First-principles data

Q: What does Boltzmann equation in PET-MAD, on a structure that the potential relaxed and DFT didn't give for Pt3SnO8 (platinum tin oxide) (R-3m) (temperature: 300)?
A: The off-diagonal fraction κ_OD/κ_L at 300 K (phonon Boltzmann transport, MLFF) is 0.72 %, the Γ_4ph/Γ_total of heat-carrying modes (300 K, BTE, ML potential) is 3.0 %, the phonon mean free path at 50% cumulative lattice thermal conductivity at 300 K (BTE, machine-learning potential) is 187.9 nm, the BTE-calculated a-axis lattice thermal conductivity κ_L at T = 300 K using a machine learning potential (MLP) is 49.09 W/(m K), the MLIP-BTE κ_l ∥ b at 300 K is 49.09 W/(m K) and the κ_L along c at 300 K (MLIP-BTE) is 43.07 W/(m K).

Task: estimate the Boltzmann equation in PET-MAD, on a structure that the potential relaxed and DFT didn't result for LuScPt2Sb2 (lutetium scandium platinum antimonide) (I-42d) (temperature: 300, grain: 50).
Answer: off-diagonal fraction κ_OD/κ_L at 300 K (phonon Boltzmann transport, MLFF) 3.89 %, Γ_4ph/Γ_total of heat-carrying modes (300 K, BTE, ML potential) 4.8 %, phonon mean free path at 50% cumulative lattice thermal conductivity at 300 K (BTE, machine-learning potential) 83.4 nm, BTE-calculated a-axis lattice thermal conductivity κ_L at T = 300 K using a machine learning potential (MLP) 6.92 W/(m K), MLIP-BTE κ_l ∥ b at 300 K 6.92 W/(m K) and κ_L along c at 300 K (MLIP-BTE) 6.83 W/(m K)

Task: estimate the Boltzmann equation in PET-MAD, on a structure that the potential relaxed and DFT didn't result for YOH (F-43m) (temperature: 300).
Answer: off-diagonal fraction κ_OD/κ_L at 300 K (phonon Boltzmann transport, MLFF) 0.31 %, Γ_4ph/Γ_total of heat-carrying modes (300 K, BTE, ML potential) 3.9 %, phonon mean free path at 50% cumulative lattice thermal conductivity at 300 K (BTE, machine-learning potential) 64.4 nm, BTE-calculated a-axis lattice thermal conductivity κ_L at T = 300 K using a machine learning potential (MLP) 32.94 W/(m K), MLIP-BTE κ_l ∥ b at 300 K 32.94 W/(m K) and κ_L along c at 300 K (MLIP-BTE) 32.94 W/(m K)

Task: estimate the Boltzmann equation in PET-MAD, on a structure that the potential relaxed and DFT didn't result for Ga2NaGeAs2P (R3m) (temperature: 300).
Answer: off-diagonal fraction κ_OD/κ_L at 300 K (phonon Boltzmann transport, MLFF) 1.55 %, Γ_4ph/Γ_total of heat-carrying modes (300 K, BTE, ML potential) 15.5 %, phonon mean free path at 50% cumulative lattice thermal conductivity at 300 K (BTE, machine-learning potential) 29.2 nm, BTE-calculated a-axis lattice thermal conductivity κ_L at T = 300 K using a machine learning potential (MLP) 7.89 W/(m K), MLIP-BTE κ_l ∥ b at 300 K 7.89 W/(m K) and κ_L along c at 300 K (MLIP-BTE) 1.48 W/(m K)

Q: What does Boltzmann equation in PET-MAD, on a structure that the potential relaxed and DFT didn't give for Mg3Sb2 (I-42d) (temperature: 300)?
A: The off-diagonal fraction κ_OD/κ_L at 300 K (phonon Boltzmann transport, MLFF) is 4.84 %, the Γ_4ph/Γ_total of heat-carrying modes (300 K, BTE, ML potential) is 8.5 %, the phonon mean free path at 50% cumulative lattice thermal conductivity at 300 K (BTE, machine-learning potential) is 70.9 nm, the BTE-calculated a-axis lattice thermal conductivity κ_L at T = 300 K using a machine learning potential (MLP) is 3.29 W/(m K), the MLIP-BTE κ_l ∥ b at 300 K is 3.29 W/(m K) and the κ_L along c at 300 K (MLIP-BTE) is 2.84 W/(m K).
When Mg3Sb2 (P-3m1) is measured, the thermal conductivity is 1.55 W/(m K) (single crystal, in the basal plane, steady state below 300 K) and the thermal conductivity is 1.4 W/(m K) (300 K, lattice part, p-type, approximate).

Q: What does Boltzmann equation in PET-MAD, on a structure that the potential relaxed and DFT didn't give for Cu3O4 (copper oxide) (P4/m) (temperature: 300)?
A: The off-diagonal fraction κ_OD/κ_L at 300 K (phonon Boltzmann transport, MLFF) is 0.29 %, the Γ_4ph/Γ_total of heat-carrying modes (300 K, BTE, ML potential) is 3.9 %, the phonon mean free path at 50% cumulative lattice thermal conductivity at 300 K (BTE, machine-learning potential) is 71.0 nm, the BTE-calculated a-axis lattice thermal conductivity κ_L at T = 300 K using a machine learning potential (MLP) is 25.39 W/(m K), the MLIP-BTE κ_l ∥ b at 300 K is 25.39 W/(m K) and the κ_L along c at 300 K (MLIP-BTE) is 116.11 W/(m K).

Q: What does Boltzmann equation in PET-MAD, on a structure that the potential relaxed and DFT didn't give for FeAs2 (Pnnm) (temperature: 300, grain: 50)?
A: The off-diagonal fraction κ_OD/κ_L at 300 K (phonon Boltzmann transport, MLFF) is 0.24 %, the Γ_4ph/Γ_total of heat-carrying modes (300 K, BTE, ML potential) is 8.0 %, the phonon mean free path at 50% cumulative lattice thermal conductivity at 300 K (BTE, machine-learning potential) is 54.9 nm, the BTE-calculated a-axis lattice thermal conductivity κ_L at T = 300 K using a machine learning potential (MLP) is 35.29 W/(m K), the MLIP-BTE κ_l ∥ b at 300 K is 32.02 W/(m K) and the κ_L along c at 300 K (MLIP-BTE) is 39.31 W/(m K).

Q: What does Boltzmann equation in PET-MAD, on a structure that the potential relaxed and DFT didn't give for BaSrCu12O8 (P21) (temperature: 300)?
A: The off-diagonal fraction κ_OD/κ_L at 300 K (phonon Boltzmann transport, MLFF) is 65.71 %, the Γ_4ph/Γ_total of heat-carrying modes (300 K, BTE, ML potential) is 19.7 %, the phonon mean free path at 50% cumulative lattice thermal conductivity at 300 K (BTE, machine-learning potential) is 2.6 nm, the BTE-calculated a-axis lattice thermal conductivity κ_L at T = 300 K using a machine learning potential (MLP) is 0.51 W/(m K), the MLIP-BTE κ_l ∥ b at 300 K is 0.65 W/(m K) and the κ_L along c at 300 K (MLIP-BTE) is 0.65 W/(m K).

Task: estimate the Boltzmann equation in PET-MAD, on a structure that the potential relaxed and DFT didn't result for NaVW2S6 (sodium vanadium tungsten sulfide) (P6_3/mcm) (temperature: 300).
Answer: off-diagonal fraction κ_OD/κ_L at 300 K (phonon Boltzmann transport, MLFF) 1.07 %, Γ_4ph/Γ_total of heat-carrying modes (300 K, BTE, ML potential) 5.2 %, phonon mean free path at 50% cumulative lattice thermal conductivity at 300 K (BTE, machine-learning potential) 50.6 nm, BTE-calculated a-axis lattice thermal conductivity κ_L at T = 300 K using a machine learning potential (MLP) 12.63 W/(m K), MLIP-BTE κ_l ∥ b at 300 K 12.63 W/(m K) and κ_L along c at 300 K (MLIP-BTE) 0.63 W/(m K)

Q: What does Boltzmann equation in PET-MAD, on a structure that the potential relaxed and DFT didn't give for Zn2W3O8 (P213) (temperature: 300, grain: 50)?
A: The off-diagonal fraction κ_OD/κ_L at 300 K (phonon Boltzmann transport, MLFF) is 4.17 %, the Γ_4ph/Γ_total of heat-carrying modes (300 K, BTE, ML potential) is 5.6 %, the phonon mean free path at 50% cumulative lattice thermal conductivity at 300 K (BTE, machine-learning potential) is 131.1 nm, the BTE-calculated a-axis lattice thermal conductivity κ_L at T = 300 K using a machine learning potential (MLP) is 7.12 W/(m K), the MLIP-BTE κ_l ∥ b at 300 K is 7.12 W/(m K) and the κ_L along c at 300 K (MLIP-BTE) is 7.12 W/(m K).

Task: estimate the Boltzmann equation in PET-OMat, on a structure that the potential relaxed and DFT didn't result for BeCr2O4 (beryllium chromite) (Fd-3m) (temperature: 300).
Answer: off-diagonal fraction κ_OD/κ_L at 300 K (phonon Boltzmann transport, MLFF) 2.17 %, Γ_4ph/Γ_total of heat-carrying modes (300 K, BTE, ML potential) 3.6 %, phonon mean free path at 50% cumulative lattice thermal conductivity at 300 K (BTE, machine-learning potential) 63.7 nm, BTE-calculated a-axis lattice thermal conductivity κ_L at T = 300 K using a machine learning potential (MLP) 29.92 W/(m K), MLIP-BTE κ_l ∥ b at 300 K 29.92 W/(m K) and κ_L along c at 300 K (MLIP-BTE) 29.92 W/(m K)

Q: What does Boltzmann equation in PET-MAD, on a structure that the potential relaxed and DFT didn't give for PtSiS (Pmn2_1) (temperature: 300)?
A: The off-diagonal fraction κ_OD/κ_L at 300 K (phonon Boltzmann transport, MLFF) is 0.09 %, the Γ_4ph/Γ_total of heat-carrying modes (300 K, BTE, ML potential) is 3.4 %, the phonon mean free path at 50% cumulative lattice thermal conductivity at 300 K (BTE, machine-learning potential) is 188.4 nm, the BTE-calculated a-axis lattice thermal conductivity κ_L at T = 300 K using a machine learning potential (MLP) is 36.74 W/(m K), the MLIP-BTE κ_l ∥ b at 300 K is 20.57 W/(m K) and the κ_L along c at 300 K (MLIP-BTE) is 34.82 W/(m K).